{"compound": "Ga3In3S2Se4", "space_group": "Cm, #8", "system": "-2.25% biaxial strain in (001), no Poisson relaxation", "method": "SevenNet-0+D3(BJ) (machine-learned potential)", "elastic strain energy [meV per atom]": 6.436, "mean in-plane stress (negative in compression) [GPa]": -1.897}
{"compound": "GaAlIn2O6", "space_group": "Cm, #8", "system": "(001) plane strained biaxially by +0.75%", "method": "PBEsol", "elastic strain energy [meV per atom]": 1.056, "mean in-plane stress (negative in compression) [GPa]": 2.131}
{"compound": "Mn", "space_group": "Fm-3m, #225", "method": "r2SCAN", "average volume per atom [A^3/atom]": 10.5, "measured": "Mn (I-43m): volume 12.20 Å³/atom (diffraction)"}
{"compound": "AlNb3C2", "space_group": "P6_3/mmc, #194", "system": "(0001) plane strained biaxially by +1%", "method": "r2SCAN", "electronic DOS in a window of about ±0.4 eV centered on the Fermi energy [states/eV per atom]": 0.296, "elastic strain energy [meV per atom]": 3.404, "mean in-plane stress (negative in compression) [GPa]": 4.061}
{"compound": "ZrSiS", "space_group": "P4/nmm, #129", "method": "PET-MAD-S 1.6 (machine-learned potential)", "lowest zone-center optical phonon frequency (negative if imaginary) [cm⁻¹]": 132.8}
{"compound": "NbVO5", "space_group": "Cm", "system": "+3% biaxial strain in the (001) plane", "method": "GW (G0W0 from PBE)", "calculated band gap [eV]": 3.07}
{"compound": "Ti2Co3PtSi2", "space_group": "Pm, #6", "method": "r2SCAN", "ΔEf [eV atom⁻¹]": -0.38}
{"compound": "Mn2ZnO4", "space_group": "Imma, #74", "method": "PBE", "first-shell O bond distance (max.) [Å]": 2.204}
{"compound": "MoWZr", "space_group": "Imma, #74", "system": "+1% biaxial strain in (001), no Poisson relaxation", "method": "PBEsol", "average nearest-neighbour interatomic distance [Å]": 2.834, "minimum distance from Mo to its nearest neighbors [Å]": 2.684, "first-shell Mo bond distance (max.) [Å]": 2.685}
{"compound": "ZnCoCs6Cl10", "space_group": "I-42m, #121", "system": "at a pressure of 4.5 GPa", "method": "PBEsol", "average volume per atom [A^3/atom]": 27.3}
{"compound": "MoWGe2Si2", "space_group": "Cm, #8", "system": "(010) plane strained biaxially by -3%", "method": "PBE", "cell parameter a [Å]": 8.454, "lattice constant b [Å]": 3.340, "c-axis lattice parameter [Å]": 12.36, "theoretical density [g cm⁻³]": 9.585, "average nearest-neighbour interatomic distance [Å]": 2.583, "minimum distance from Mo to its nearest neighbors [Å]": 2.577}
{"compound": "HfS3", "space_group": "P2_1/m, #11", "system": "uniaxial strain ∥ [001]: -1%", "method": "HSE06@PBE", "calculated band gap [eV]": 2.01, "measured": "unstrained HfS3 (ZrSe3 type, P21/m): optical gap 2.8 eV (optical absorption)"}